With HSE, we obtain for triclinic CaGe2O5 (-2% biaxial strain in the (100) plane) a calculated band gap Eg of 4.94 eV.

Calculations on LiY2AuO2Te2 [P-4m2] (+2.4% uniaxial strain along [100]) with evGW0@r2SCAN yield a calculated band gap Eg of 1.55 eV.

With DD-r2SCANH, we obtain for Mg2CdHgTe4 [P3m1] (+1% biaxial strain in the (0001) plane) a calculated band gap Eg of 1.36 eV.

With HISS, we obtain for Na2Pd3 [Immm] a calculated band gap Eg of 0.00 eV.

With HISS, we obtain for Sc3InO [Pmmm] a calculated band gap Eg of 0.00 eV.

With DSH, we obtain for Al6WO12 [R-3] a calculated band gap Eg of 5.80 eV.

Calculations on ScAlRh2 [Fm-3m] with rev-vdW-DF2 yield a calculated band gap Eg of 0.00 eV.

Calculations on CdCuOS [P4/nmm] (-1.5% biaxial strain in the (100) plane) with TM yield a calculated band gap Eg of 0.00 eV.

With GW (G0W0 from r2SCAN), we obtain for In2Al3As2Sb3 [R3m] (remark: doubtful: the result may have an error that comes from the set-up or the analysis) a calculated band gap Eg of 1.05 eV.

With HSE, we obtain for Pb2GeSi [P3m1] (on the lattice of Sn2GeSi) a calculated band gap Eg of 0.00 eV.

With HSE, we obtain for zinc-blende GaSb [F-43m] a calculated band gap Eg of 0.68 eV. Experimentally, it has a band gap of 0.81 eV (zincblende, 4 K).

With AM05, we obtain for VSi2 [Fddd] (-0.5% biaxial strain in the (100) plane) a calculated band gap Eg of 0.00 eV. Experiment gives unstrained VSi2 (P6222) a band gap of 0 eV (a metal, no gap).

Calculations on CsRb5Au2Br4 [C2/m] (-1.5% biaxial strain in the (001) plane, other dimensions held) with HSE yield a calculated band gap Eg of 3.75 eV.

With r2SCAN+rVV10, we obtain for SnBi2Te4 [R-3m] a calculated band gap Eg of 0.71 eV.

Calculations on AgSiF6 [P-1] with HSE yield a calculated band gap Eg of 0.00 eV.

Calculations on Ag6In [C2/m] with HSE yield a calculated band gap Eg of 0.00 eV.

Calculations on Mg2OS [Pmmn] (-0.8% biaxial strain in the (001) plane) with AK13 yield a calculated band gap Eg of 4.91 eV.

Calculations on HfPtNiZn [F-43m] (-1% biaxial strain in the (111) plane) with HSE12+SOC yield a calculated band gap Eg of 0.00 eV.

With HSE, we obtain for BaMnSO [P2_1/m] (+1% biaxial strain in the (010) plane) a calculated band gap Eg of 3.17 eV.

With mBEEF, we obtain for MgTaF6 [Fm-3m] a calculated band gap Eg of 0.00 eV.

With HSE, we obtain for SnSi2Ge3 [Cm] (-2% biaxial strain in the (001) plane) a calculated band gap Eg of 0.61 eV.

With HSE, we obtain for InCdVBr6 [P312] a calculated band gap Eg of 0.00 eV.

Calculations on γ-InSe [R3m] (-2% uniaxial strain along [1-100]) with HSE06+D3 yield a calculated band gap Eg of 1.36 eV. In the lab, unstrained InSe (γ, R3m) shows a band gap of 1.25 eV (single crystal, 298 K, PL peak energy, exfoliated multilayer flake about 20 nm thick, photoluminescence).

With GGA-PBEsol, we obtain for CdHg2Zn3S6 [Pmm2] (on the lattice of CdHg2Zn3Se6) a calculated band gap Eg of 0.40 eV.